First-principles data

MgGeO3 ilmenite | DFT-r2SCAN | volume: 9.7 Å³ per atom [observed: volume = 9.67 Å³/atom (diffraction)]
Ca3Bi2O8 (I41/a) | DFT-r2SCAN | volume: 14.4 Å³ per atom
IrOs2Te6 (Pbca) | DFT-r2SCAN | volume: 22.4 Å³ per atom
PbCO3 (P3221) | rev-vdW-DF2 | volume: 14.3 Å³ per atom [observed: PbCO3 (Pnma): volume = 13.50 Å³/atom (diffraction)]
NbMo2Al (Fm-3m) | DFT-r2SCAN | volume: 15.9 Å³ per atom
NdRhSe3 (P21/m) | DFT-r2SCAN | volume: 22.6 Å³ per atom
Cs2WO3(TeO3) (P21/m) | DFT-HSE06 | volume: 23.0 Å³ per atom
CdAs4 (P21/c) | r2SCAN+rVV10 | volume: 24.1 Å³ per atom
Sn2Se3 (P-3m1) | rev-vdW-DF2 | volume: 26.4 Å³ per atom
Lu2TiS5 (C2/m) | rev-vdW-DF2 | volume: 22.8 Å³ per atom
Ti2N2F (C2/m) | DFT-r2SCAN | volume: 10.9 Å³ per atom
Ti3HgCd (I4mm) | DFT-PBEsol | volume: 17.7 Å³ per atom
Sc5W3IrHg (R3m) | r2SCAN+rVV10 | volume: 18.3 Å³ per atom
MgTiN2 (R-3m) | DFT-r2SCAN | volume: 9.8 Å³ per atom
FeNiB2 (Pmc21) | revTPSS | volume: 7.7 Å³ per atom
TbNbO4 (P2/c) | DFT-r2SCAN | volume: 12.3 Å³ per atom [observed: TbNbO4 (C2/c): volume = 12.99 Å³/atom (296 K, diffraction)]
NaLi2In3Se3S3 (Cm) | r2SCAN+rVV10 | volume: 20.7 Å³ per atom
SnTa2O6 (Pc) | DFT-r2SCAN | volume: 13.4 Å³ per atom [observed: SnTa2O6 (Cc): volume = 12.85 Å³/atom (diffraction)]
La(NH2)I2 (Cmcm) | r2SCAN+D4 | volume: 25.2 Å³ per atom
Cs2TlAs4P3 (Cc) | r2SCAN+rVV10 | volume: 32.7 Å³ per atom
Ni(ClO3)2 (P21) | r2SCAN+U | volume: 13.6 Å³ per atom
BaNi4F12 (Im-3) | DFT-r2SCAN | volume: 13.3 Å³ per atom
ScHf2Ta3C6 (C2/m) | DFT-r2SCAN | volume: 11.7 Å³ per atom
AlTiCl6 (P-31m) | r2SCAN+U+rVV10 | volume: 24.2 Å³ per atom
ZnAuPS4 (I-4) | r2SCAN+rVV10 | volume: 19.9 Å³ per atom
Sc4Se3S2 (C2/m) | r2SCAN+rVV10 | volume: 21.2 Å³ per atom
ZnTa2O6 (R3) | r2SCANh | volume: 12.0 Å³ per atom [observed: ZnTa2O6 (Pbcn): volume = 11.32 Å³/atom (diffraction)]
CaThTa2O8 (C2) | DFT-r2SCAN | volume: 13.0 Å³ per atom
Sc3NbP4 (P63/mmc) | DFT-PBEsol | volume: 17.3 Å³ per atom
CuSiP2 (I-42d) | DFT-r2SCAN | volume: 17.7 Å³ per atom
Be4GeTe5 (P3m1) | r2SCAN+rVV10 | volume: 23.6 Å³ per atom
Pt2CuAl6 (P-3m1) | DFT-r2SCAN | volume: 16.7 Å³ per atom